Computed values

WMoSe3Te [Pmc2_1] by HSE06@PBE -> calculated bandgap energy 1.13 eV
Cd3Zn3S5Te [P3m1], neutral Zn on the Cd site (site 3 of 3), simulation box of 36 atoms by HSE03 -> calculated largest energy gap near the Fermi level 0.871 eV, calculated E_LUMO − E_HOMO 0.871 eV
Bi2Se [P-3m1] by PBEsol (remark: doubtful) -> density of states N(E) averaged over approximately E_F ± 0.4 eV 0.436 states/eV per atom
CuScSe2 [I-42d] by PBEsol -> length of lattice vector a 5.672 Å, c lattice constant 11.74 Å, crystallographic density D_x 4.684 g/cm³, mean distance to the closest neighbouring atom 2.451 Å, closest atom–atom distance 2.414 Å [experiment: CuScSe2 (trigonal, P-3): density = 5.39 g/cm³ (X-ray)]
AgPb, film, in (110) orientation,, thickness ~13 Å, Hg replacing the outermost Ag atoms by BLYP -> density of states N(E) averaged over approximately E_F ± 0.2 eV 0.506 states/eV per atom
HfTiSe2Te2 [P3m1], P substituting for Te (next to 3 Ti), 1 in every 8 substituted by PBE+D3(BJ) -> density of states N(E) averaged over approximately E_F ± 0.4 eV 0.323 states/eV per atom
RuTe2, film, in (010) orientation,, thickness ~13 Å, S replacing the outermost Te atoms by PBE -> EA 4.73 eV
B2 ScAl [Pm-3m], In substituting for Al, 1 in 16 by RPBE (remark: doubtful: it includes the strain energy of another functional's geometry) -> substitutional energy 0.29 eV
ordered MoS1.5Se0.5, 2D sheet by WC -> calculated bandgap energy 1.52 eV
LuGaO3 [P63cm], Ti substituting for Lu (site 1 of 2), 1 in 6 by r2SCAN -> total spin magnetic moment of the cell 0.938 μB, max. atomic spin moment m_s 0.694 μB
HfSe [P-6m2], (11-20) surface plane, film thickness 7.0 Å by PBEsol -> IP 3.72 eV
IrCoGeSi [P2_1] by r2SCAN -> density of states N(E) averaged over approximately E_F ± 0.2 eV 0.311 states/eV per atom
delta-Al3Ni2 by PBE -> length of lattice vector a 4.042 Å, c lattice constant 4.906 Å, crystallographic density D_x 4.744 g/cm³, mean distance to the closest neighbouring atom 2.444 Å, closest atom–atom distance 2.442 Å [experiment: a = 4.036, c = 4.9 Å, density = 4.9 g/cm³]
Li7TaO6 [R3], N substituting for O (6-fold site), 8.33% N doping by PBEsol -> length of lattice vector a 5.569 Å, c lattice constant 14.61 Å, mean dopant-site bond length (CN = 6) 2.063 Å, lattice volume change on a per-atom basis 1.316 %
Ga2Al3As4Sb [R3m], (11-20) surface plane, film thickness 4.1 Å by PBE+D3(BJ) -> IP 5.28 eV
LiScS2 [P3m1], Cl substituting for S (site 6 of 6), 1 in every 18 substituted by PBE -> length of lattice vector a 3.965 Å, c lattice constant 19.84 Å, mean dopant-site bond length (CN = 3) 2.584 Å, lattice volume change on a per-atom basis -0.740 %
HfO2 [Pca2_1], N substituting for O (3-fold site), 6.25% N doping by PBE -> total spin magnetic moment of the cell 1 μB, max. atomic spin moment m_s 0.845 μB
ordered BaI1.25Cl0.75 [Pm] by PET-OMAD-S (machine-learned potential) -> bulk modulus B_0 24 GPa
WSiC2 [P6_3mc], neutral W on the Si site, 32-atom simulation cell, with respect to the elemental phases by RPBE (remark: doubtful: it includes the strain energy of another functional's geometry) -> E_form 1.41 eV
AgSn2 [Fm-3m], (111) surface plane, film thickness 11.8 Å by optB86b-vdW -> WF 4.29 eV
CoTe2 [Pnnm], (010) surface plane, film thickness 18.6 Å by PBEsol -> surface formation energy 0.47 J/m2
ordered Ga0.5Al0.5P [P-4m2], (100) surface plane, film thickness 5.8 Å by PET-OMat-S (machine-learned potential) -> surface formation energy 0.86 J/m2
TiTaGe2Si2 [C2] by r2SCAN -> density of states N(E) averaged over approximately E_F ± 0.2 eV 0.280 states/eV per atom
InGa2AlP4 [Cm], (010) surface plane, film thickness 9.8 Å by LDA -> calculated lowest direct bandgap 1.619 eV
NbMoSSe3 [P3m1] by optB88-vdW (remark: doubtful) -> density of states N(E) averaged over approximately E_F ± 0.4 eV 0.431 states/eV per atom
Mn4Al11 [P-1], Ge substituting for Al (site 3 of 6), 1 in 22 by r2SCAN (remark: doubtful: the moment doesn't fit the electron count, so bands are partly filled on this k-mesh) -> total spin magnetic moment of the cell 3.246 μB, max. atomic spin moment m_s 2.319 μB
Al2AsBi [R3m], (11-20) surface plane, film thickness 4.3 Å by PET-OMat-S (machine-learned potential) -> surface formation energy 0.36 J/m2
ordered InSe0.5S0.5, 2D sheet by HSEsol -> calculated largest energy gap near the Fermi level 2.291 eV, calculated E_LUMO − E_HOMO 2.291 eV
ScIn3O6 [R3], neutral In vacancy (site 1 of 3), 30-atom cell, from the pure elements by PET-OMat-S (machine-learned potential) -> E_form 8.08 eV
PdRuIrNiSi8 [P2/m] by PET-OMat-S (machine-learned potential) -> mean atomic volume 15.1 Å³ per atom
Ni4AgZn5 [P4/mmm], Fe substituting for Ni (site 2 of 2), 25% Fe doping by PBE -> length of lattice vector a 2.716 Å, c lattice constant 17.70 Å, mean dopant-site bond length (CN = 12) 2.648 Å, lattice volume change on a per-atom basis 1.018 %
Al4AsP3 [P-43m], neutral Al-on-P antisite, 32-atom cell, from the pure elements by PBE (remark: doubtful: it includes the strain energy of another functional's geometry) -> E_form 4.21 eV